DFT results

crystal & symmetry & case & lab value & functional & remark & result \\
\hline
cubic BaZrO3 & Pm-3m & +2% biaxial strain in the (110) plane & unstrained BaZrO3 (cubic perovskite, Pm-3m): highest zone-centre phonon = 520 cm⁻¹ (ceramic, IR spectroscopy) & GGA-PBEsol & without LO-TO splitting & highest zone-center phonon frequency 489 cm⁻¹ \\
HfMoO5 & Cm & Cm order with 71% unlike pairs & - & GGA-PBEsol & doubtful & mean electron effective mass 2.21 electron masses \\
Ba2 O6 Pb1 W1 & I4/m, tetragonal & - & - & SevenNet-0 (machine-learned potential) & - & volume 17 Å³ per atom \\
As1 Mn2 P2 & P6_3/mmc, hexagonal & +2.25% (11-20) biaxial strain & - & optB88-vdW & - & density of states within about 0.2 eV of the Fermi level 0.730 states/eV per atom \\
Co1 Cu5 Sn2 & Pmm2, orthorhombic & at 2.5 GPa & - & GGA-PBE & - & theoretical band gap 0.0 eV \\
Hf1 N6 Nb5 & C2/m, monoclinic & -1.5% strain applied along the [100] axis & - & GGA-PBE & - & density of states within about 0.4 eV of the Fermi level 0.372 states/eV per atom; energy relative to the unstrained cell 2.720 meV/atom; uniaxial stress, positive in tension -4.955 GPa \\
Cd3 Mg1 S6 Zn2 & P3m1, trigonal & ε = +1.5% along [1-100], all other strain components zero & - & GGA-PBE & - & mean distance to the nearest neighbour 2.460 Å; shortest distance from Mg to its first shell of neighbours 2.467 Å; longest distance from Mg to its first shell of neighbours 2.481 Å \\
hafnium tetrachloride (HfCl4) & P2/c, monoclinic & - & - & vdW-DF-cx & - & theoretical smallest direct gap 3.850 eV \\
SbZn3 & Pm-3m & - & - & PET-OMAD-S (machine-learned potential) & - & bulk modulus 85 GPa \\
Cr1 Na1 P2 S7 & C2, monoclinic & -1.2% (001) biaxial strain & - & GGA-PBE & - & largest spin moment on one atom 2.787 μB; energy relative to the unstrained cell 1.594 meV/atom; mean in-plane stress, positive in tension -0.789 GPa \\
Ag1 Cs2 F6 Y1 & Fm-3m, cubic & +3% (110) biaxial strain & - & GGA-PBE & without LO-TO splitting & highest zone-center phonon frequency 453 cm⁻¹ \\
B3NPAs & Cm & at 10 GPa & - & MACE-MPA-0 (machine-learned potential) & - & volume 10 Å³ per atom \\